Formula  Symmetry  System  Functional  Remark  Highest-frequency Γ mode without LO–TO splitting [cm-1]  experimental value
ordered LiBa0.5Ca0.5As  P-3m1, no. 164  using the Li2BaCaP2 cell parameters  r2SCAN  without LO-TO splitting  427  -
BiSbTe5  Cm  -1% uniaxial strain along [010]  r2SCAN+D3(BJ)  without LO-TO splitting  179  -
Ti2MoGa  Fm-3m, no. 225  -  r2SCAN  without LO-TO splitting  260  -
Ti3InN2  P63/mmc, no. 194  -  PBEsol  without LO-TO splitting  577  -
NbWCuAl3  R3m  -  PBEsol  without LO-TO splitting  566  -
silicon phosphide  C2/m, no. 12  uniaxial ε_[010] = +3%, ε_⊥ = 0  r2SCAN+D3(BJ)  without LO-TO splitting  548  unstrained SiP (Cmc21): highest zone-centre phonon 554 cm⁻¹ (polarised Raman)
AuAgIn2O4  P-6m2  at 4 GPa  PET-OMat-S (machine-learned potential)  without LO-TO splitting  639  -
MoSi2-type Ti2Pd  I4/mmm, no. 139  -1.5% uniaxial strain parallel to [100]  PBEsol  without LO-TO splitting  319  -
Mn2GaC MAX phase  -  -  PBEsol  without LO-TO splitting  655  -
Ag4Al  Immm, no. 71  -  r2SCAN  without LO-TO splitting  210  -
NiPbF6  R-3, no. 148  -  PBEsol  without LO-TO splitting  452  -
AgIn3Sb2Te2  P-4m2, no. 115  -  SevenNet-0 (machine-learned potential)  without LO-TO splitting  162  -
GeSb2Se2Te2  R-3m, no. 166  -  PBEsol  without LO-TO splitting  175  -
PtInSi  F-43m  -  PBEsol  without LO-TO splitting  191  -
TaMoN2  Cmc21  -  PET-OMAD-S (machine-learned potential)  without LO-TO splitting  558  -
HfW2Si2C5  R3m, no. 160  -  r2SCAN  without LO-TO splitting  839  -